crystal & space group & case & functional & heat of formation [eV per atom] & measured \\
\hline
AlLi$_{3}$S$_{3}$ & C222$_{1}$ & - & r2SCAN+rVV10 & -1.44 & - \\
Tl$_{5}$Te$_{3}$ & I4/mcm & - & PBE & -0.28 & formation enthalpy = -215 kJ/mol (experimental value quoted from earlier work) \\
ZrSiSb & P4/nmm & - & r2SCAN & -0.63 & - \\
LiMgBi & P63mc & - & r2SCAN+rVV10 & -0.46 & - \\
FeB3O6 & P63/m & - & r2SCAN+U & -2.35 & - \\
FeVB$_{3}$ & Cmcm & - & PBE & -0.62 & - \\
AgK$_{3}$Te$_{5}$ & P2/m & - & r2SCAN+rVV10 & -0.64 & - \\
TaRb$_{3}$Se$_{4}$ & P$\bar{4}$2$_{1}$c & - & PBE & -1.14 & - \\
InSbO4 & I41md & - & r2SCAN & -1.68 & - \\
Os$_{7}$Zr$_{6}$Si$_{5}$ & Pmm2 & - & PBE & -0.72 & - \\
BeCoP & Pnma & - & PBE & -0.39 & - \\
Na4SrSI4 & P42/m & - & r2SCAN & -1.65 & - \\
rocksalt potassium fluoride & - & - & PBE & -2.71 & formation enthalpy = -134.46 kcal/mol (rock-salt) \\
Ti$_{3}$O & P$\bar{3}$1c & - & r2SCAN & -1.52 & - \\
Ga$_{2}$Ir$_{3}$Fe & P$\bar{3}$m1 & - & PBE & -0.26 & - \\
IrSi$_{3}$P$_{3}$ & Cmc2$_{1}$ & - & r2SCAN & -0.48 & - \\
Fe$_{2}$MnB$_{3}$ & P2$_{1}$/c & - & r2SCAN & -0.33 & - \\
AgCa$_{3}$ & Pnma & - & PBE & -0.20 & - \\
OsFeO$_{4}$ & I4$_{1}$md & - & HSE06 & -1.28 & - \\
KBaLaWO6 & F-43m & - & r2SCAN & -2.90 & - \\
Sc2Ni3Be14 & R-3m & - & PBE & -0.28 & - \\
NbOsNa$_{2}$O$_{6}$ & C2/m & - & r2SCAN & -2.09 & - \\
AgSrSb & P6$_{3}$/mmc & no spin & r2SCAN & -0.88 & - \\
MnReK$_{2}$H$_{6}$ & Fm$\bar{3}$m & - & r2SCAN & 0.04 & - \\
PdNa$_{4}$O$_{3}$ & P$\bar{1}$ & - & r2SCAN & -1.24 & - \\
SnTaRu$_{2}$ & I4/mmm & - & r2SCAN & -0.32 & - \\
Rb3Sb7 & R3m & - & r2SCAN+rVV10 & -0.25 & - \\
SrCeF6 & Amm2 & - & r2SCAN+rVV10 & -4.10 & - \\
Na$_{3}$CrO$_{8}$ & P2 & - & PBE & -1.31 & - \\
SrCaNb2O6 & Pmn21 & - & r2SCAN & -3.06 & - \\
SnRhHfLi & F$\bar{4}$3m & - & r2SCAN & -0.77 & - \\
Zr$_{3}$KI$_{6}$ & P$\bar{1}$ & no spin & r2SCAN+D3 & -1.07 & - \\